Calculated properties

Task: estimate the r2SCAN+U result for Y4CuV3O16 (space group C222).
Answer: E_form -2.8 eV per atom

Q: What does PBE0 give for BeAgLiSiS₄ (space group I4̄)?
A: The calculated minimum vertical gap between the valence and conduction bands is 4.84 eV, the density is 3.14 g/cm³ and the energy above the lowest-energy combination of other phases is 0 meV per atom.

Task: estimate the r²SCAN result for alpha-Zn2V2O7 (space group C2/c).
Answer: volume per atom 13 Å^3/atom
In the lab, Zn2V2O7 (C2/m) shows a volume of 12.71 Å³/atom (diffraction).

Task: estimate the the study of a defect in HSE06 (with r2SCAN+rVV10's lattice and size correction) result for interstitial H in TaAg₃Te₄ (space group P4̄3m).
Answer: donor ionisation energy EC − ED calculated with HSE06 1.38 eV, defect acceptor ionization energy EA − EV calculated with HSE06 0.68 eV, HSE06 trap depth of the deepest defect level, relative to the nearest band edge 0.68 eV and E_f(H_i⁺, EF = E_VBM) from HSE06 referenced to H₂(g) 1.58 eV

Task: estimate the r²SCAN result for V₂TeO₇ (space group P2₁2₁2₁).
Answer: E_form -2.0 eV per atom

Q: What does r²SCAN give for Pd₂BaSe₃ (space group P4₁2₁2)?
A: The E_form is -1.0 eV per atom.

Q: What does the study of doping limits (r2SCAN+rVV10, against HSE06's band edges) give for MgAl2Se2S2 (space group R-3m)?
A: The p-type doping limit above the VBM is 1.24 eV, the n-type doping limit (E_CBM − EF) is 0.47 eV and the lower of the n-type and p-type doping limits is 0.47 eV.

Q: What does r2SCANh give for PdIn7V7O28(SO4) (space group P1)?
A: The calculated band gap is 2.4 eV.

Q: What does r²SCAN give for KSbF6 (space group Ia-3)?
A: The modulus of rigidity (G) is 9 GPa and the Young's modulus is 23 GPa.

Q: What does r²SCAN give for Ti₅Hf₄Sr₆O₂₄ (space group Cm)?
A: The magnetization M is 0.0 μ_B/atom.

Q: What does r²SCAN give for Y₂N (space group R3̄m)?
A: The maximum local magnetic moment is 0.13 Bohr magnetons, the magnetization is 0.00 T, the magnitude of the spin polarisation of the Fermi-level density of states is 0.00 % and the ferromagnetic stabilization energy relative to the lowest competing magnetic order is -15 meV per magnetic atom.

Task: estimate the r2SCAN+U+rVV10 result for Cu₁₃O₇ (space group C2/m).
Answer: E_form -0.6 eV per atom

Q: What does r²SCAN give for Lu4NiAu3Pb4 (space group P-43m)?
A: The density is 12.42 g/cm³, the energy above the lowest-energy combination of other phases is -22 meV per atom, the cohesion energy is 4.29 eV per atom and the Fermi-level density of states is 0.24 per eV per atom.

Task: estimate the r²SCAN result for ThAl₂CaO₆ (space group Pmn2₁).
Answer: magnetization M 0.0 μ_B/atom

Q: What does r2SCAN+rVV10 give for MgYCsTe₃ (space group Cmcm)?
A: The volume per atom is 37 Å^3/atom.

Task: estimate the r²SCAN result for CoFeSc (space group Imma).
Answer: density 6.21 g/cm³, energy above the lowest-energy combination of other phases -4 meV per atom, cohesion energy 4.75 eV per atom and Fermi-level density of states 0.50 per eV per atom